formula, symmetry, system, theory, remark, result, measured
tetragonal Nb6NiCu (100) surface, I4/mmm, 6.9 Å film, WC, doubtful: it includes the strain energy of another functional's geometry, γ_surf 2.47 J/m², -
monoclinic Fe3Pd2Pt2Ni2, Cm, -, DFT (PBEsol), -, "density of states within about 0.4 eV of the Fermi energy 0.941 states/eV per atom; DOS spin polarization near EF -40.35 %; maximum local spin moment 3.015 μ_B; E_mix (ref. Fe3Pt4Ni2 and Fe3Pd4Ni2, both C2/m) -5.784 meV/atom", -
tetragonal Co2Ni, I4/mmm, -, DFT (LDA), -, net spin moment 1.27 μB per atom, -
CoNi2, C2/c, "(110) surface, 10.6 Å film", GAM, -, vacuum work function 4.38 eV, -
AgNCO, P21/m, "Bi substituting for C, 1 in 8", hybrid DFT (HSE06), doubtful: it includes the strain energy of another functional's geometry, ΔE_sub 3.91 eV, -
NiSb2O6, P42/mnm, "(100) surface, 4.7 Å film", HISS, -, net spin moment 0.22 μB per atom, -
tetragonal Ag2HgGeSe4, I-42m, -, SevenNet-0 (machine-learned potential), -, B0 45 GPa, -
monoclinic WCr5, C2/m, -, AM05, doubtful: it includes the strain energy of another functional's geometry, E_form 0.06 eV per atom, -
monoclinic Mo3VS6Se2, Cm, "neutral vacant Mo site (Va_Mo) (next to 2 S and 4 Se), 24-atom cell, from the pure elements", SevenNet-l3i5 (machine-learned potential), doubtful: it includes the strain energy of another functional's geometry, ΔEf 4.16 eV, -
tetragonal WPt5Cu4 (110) surface, P4/mmm, 5.9 Å film, hybrid DFT (HSE06), -, theoretical energy gap 0.00 eV, -
Nb5Pt, P-1, -, DFT (r2SCAN), -, density of states within about 0.4 eV of the Fermi energy 0.773 states/eV per atom; Hill shear modulus 61.92 GPa; Hill Young's modulus EH 168.3 GPa; VRH Poisson's ratio 0.359; longitudinal wave speed cL in a polycrystal 5.199 km/s; polycrystalline shear wave velocity 2.437 km/s, -
Zr5Ti3Pd2Au2, Imm2, -, hybrid DFT (HSE06), -, "density of states within about 0.4 eV of the Fermi energy 0.508 states/eV per atom; E_mix (ref. Zr4PdAu and Ti4PdAu, both P4/mmm) 41.21 meV/atom", -
trigonal Li2PdBr6, P-31m, "neutral vacant Br site (Va_Br), 27-atom cell", r2SCAN+D3(BJ), -, theoretical maximum bandgap in the neighbourhood of the Fermi energy 0.716 eV; theoretical E_LUMO − E_HOMO 0.716 eV, -
orthorhombic Ir2NiCu2Al5 (010) surface, Amm2, 8.3 Å film, r2SCAN+rVV10, -, vacuum work function 4.86 eV, -
monoclinic Ga2AlN3, Cc, "neutral vacant N site (Va_N) (site 1 of 3), 36-atom cell", hybrid DFT (HSE06), -, theoretical maximum bandgap in the neighbourhood of the Fermi energy 3.051 eV; theoretical E_LUMO − E_HOMO 0.000 eV, "Ga2AlN3 (alloy, P63mc): band gap 4.09 eV (film, photoluminescence peak)"
hexagonal NbMoN2, P-6m2, "neutral vacant Nb site (Va_Nb), 36-atom cell, from the pure elements", r2SCAN+SOC, doubtful: it includes the strain energy of another functional's geometry, ΔEf 1.05 eV, -
tetragonal Ta2MoCo (110) surface, P4/mmm, 6.7 Å film, DFT (PBEsol), -, γ_surf 2.74 J/m², -
cubic ZnCu, Fd-3m, -, DFT (r2SCAN), -, average volume per atom 12.5 Å³ per atom, ZnCu (Pm-3m): volume 12.77 Å³/atom (diffraction)
tetragonal Hf5Pd3 (110) surface, P4/mmm, 9.1 Å film, DFT (r2SCAN), -, vacuum work function 3.86 eV, -
rhombohedral Mg2Pd3Sn2, R3m, -, optB86b-vdW, -, density of states within about 0.4 eV of the Fermi energy 0.381 states/eV per atom, -
CaY3, -, "(0001)-cut slab, about 11 Å thick ({0001} on the underlying hexagonal axes), with Mg for the outermost Ca", LDA+SOC, -, density of states within about 0.2 eV of the Fermi energy 2.322 states/eV per atom, -
TiNb, P4/nmm, "(110) surface, 9.2 Å film", DFT (PBEsol), -, density of states within about 0.2 eV of the Fermi energy 1.660 states/eV per atom, -
orthorhombic Ca2YAu3 (010) surface, Cmmm, 22.8 Å film, hybrid DFT (HSE06), -, density of states within about 0.2 eV of the Fermi energy 0.554 states/eV per atom, -
WO2, Fm-3m, "(110) surface, 3.5 Å film", r2SCAN+rVV10, -, vacuum work function 4.01 eV, WO2 (P21/c): work function 4.95 eV